First-principles data

DFT-r2SCAN predicts that BrClO₄Pb₂Sb₂ [Amm2, No. 38] has a length of lattice vector a of 5.481 Å, a lattice parameter b of 5.667 Å, a cell parameter along the c axis of 12.62 Å, a calculated density of 7.095 g cm⁻³, an average nearest-neighbor distance of 2.407 Å and a minimum first-shell distance around Cl of 3.166 Å.
DFT-HSE06 predicts that Pb₃SSe₂ [C2/m, No. 12] has a length of lattice vector a of 7.474 Å, a lattice parameter b of 4.315 Å, a cell parameter along the c axis of 10.57 Å, a calculated density of 7.905 g cm⁻³, an average nearest-neighbor distance of 3.039 Å and an average distance d_avg from Se to the 6 nearest atoms of 3.077 Å.
DFT-r2SCAN gives BaO₈PdV₂ [P-3, No. 147] (under biaxial strain of -2% in the (11-20) plane) a length of lattice vector a of 5.087 Å, a cell parameter along the c axis of 7.267 Å, a calculated density of 4.753 g cm⁻³, an average nearest-neighbor distance of 1.820 Å, a minimum first-shell distance around V of 1.651 Å and a longest V–neighbour distance in the first coordination sphere of 1.736 Å.
DFT-r2SCAN predicts that CaCo2BP [I4mm] has a length of lattice vector a of 3.599 Å, a cell parameter along the c axis of 10.37 Å, a calculated density of 4.937 g cm⁻³ and an average nearest-neighbor distance of 2.218 Å.
DFT-r2SCAN predicts that Al₃AsInP₃ [Pmm2, No. 25] (under biaxial strain of +1.5% in the (001) plane) has a length of lattice vector a of 4.040 Å, a lattice parameter b of 4.040 Å, a cell parameter along the c axis of 11.10 Å, a calculated density of 3.333 g cm⁻³, an average nearest-neighbor distance of 2.425 Å and a minimum first-shell distance around In of 2.541 Å.
DFT-r2SCAN gives Mg₃O₄Zn [P3m1, No. 156] a length of lattice vector a of 3.239 Å, a cell parameter along the c axis of 10.41 Å, a calculated density of 3.551 g cm⁻³ and an average nearest-neighbor distance of 1.970 Å.
DFT-r2SCAN gives FeS₂Tl [C2/m, No. 12] (remark: not the ground state; doubtful) a length of lattice vector a of 11.61 Å, a lattice parameter b of 5.059 Å, a cell parameter along the c axis of 6.779 Å, a calculated density of 6.091 g cm⁻³, an average nearest-neighbor distance of 2.342 Å and an angle β between the conventional lattice vectors a and c of 117.3 degrees. Measurements on it find a = 11.637, b = 5.307, c = 6.819 Å (powder X-ray diffraction, on the paper's own axes). Measurements on FeS2Tl (raguinite) find a density of 6.4 g/cm³ (measured specific gravity).
r²SCAN+D3(BJ) gives S₂Se₂TeTi [P-1, No. 2] (under biaxial strain of +2.4% in the (100) plane) a length of lattice vector a of 6.999 Å, a lattice parameter b of 7.234 Å, a cell parameter along the c axis of 7.482 Å, a calculated density of 4.500 g cm⁻³, an average nearest-neighbor distance of 2.531 Å and a minimum first-shell distance around S of 2.445 Å.
DFT-r2SCAN gives CdS₂SeZn₂ [I-4m2, No. 119] a length of lattice vector a of 3.974 Å, a cell parameter along the c axis of 17.08 Å, a calculated density of 4.756 g cm⁻³, an average nearest-neighbor distance of 2.402 Å, a minimum first-shell distance around Se of 2.446 Å and a longest Se–neighbour distance in the first coordination sphere of 2.446 Å.
DFT-r2SCAN predicts that Al₃GaN₄ [C2/m, No. 12] (under biaxial strain of -2% in the (001) plane) has a length of lattice vector a of 9.388 Å, a lattice parameter b of 2.830 Å, a cell parameter along the c axis of 5.052 Å, a calculated density of 5.178 g cm⁻³, an average nearest-neighbor distance of 1.992 Å and a minimum first-shell distance around N of 1.978 Å.
DFT-r2SCAN predicts that AlN₃ScY [P3m1, No. 156] has a length of lattice vector a of 3.194 Å, a cell parameter along the c axis of 7.759 Å, a calculated density of 4.915 g cm⁻³, an average nearest-neighbor distance of 2.221 Å, a minimum first-shell distance around N of 2.150 Å and a longest N–neighbour distance in the first coordination sphere of 2.355 Å.
DFT-r2SCAN gives BaNiP₂V [I-4m2, No. 119] a length of lattice vector a of 3.904 Å, a cell parameter along the c axis of 12.78 Å, a calculated density of 5.266 g cm⁻³ and an average nearest-neighbor distance of 2.527 Å.
DFT-r2SCAN predicts that tetragonal lead titanium oxide [P4mm, No. 99] (under biaxial strain of +3% in the (110) plane) has a length of lattice vector a of 3.901 Å, a calculated density of 7.377 g cm⁻³, an average nearest-neighbor distance of 1.997 Å, a minimum first-shell distance around Pb of 2.490 Å, a longest Pb–neighbour distance in the first coordination sphere of 2.915 Å and a strain perpendicular to the (110) plane of -1.344 %. As measured, unstrained PbTiO3 (P4mm) has a density of 7.9 g/cm³ (single crystal). As measured, unstrained PbTiO3 (tetragonal perovskite, P4mm) has a = 3.896, c = 4.144 Å (298 K).
DFT-r2SCAN gives LiO₂RbZn [I-4m2, No. 119] a length of lattice vector a of 3.494 Å, a cell parameter along the c axis of 11.51 Å, a calculated density of 4.487 g cm⁻³ and an average nearest-neighbor distance of 2.217 Å.
DFT-PBEsol gives Ge₃S₂Se₂Sn [R3m, No. 160] a length of lattice vector a of 3.904 Å, a cell parameter along the c axis of 39.43 Å, a calculated density of 5.347 g cm⁻³, an average nearest-neighbor distance of 2.663 Å, a minimum first-shell distance around Sn of 2.724 Å and a longest Sn–neighbour distance in the first coordination sphere of 2.724 Å.
DFT-r2SCAN predicts that BiO2 [C2/c] has a length of lattice vector a of 12.42 Å, a lattice parameter b of 5.164 Å, a cell parameter along the c axis of 5.605 Å, a calculated density of 9.336 g cm⁻³, an average nearest-neighbor distance of 2.109 Å and an angle β between the conventional lattice vectors a and c of 107.5 degrees. As measured, BiO2 (C2/c) has a = 12.367, b = 5.118, c = 5.567 Å (powder diffraction, on the paper's own axes).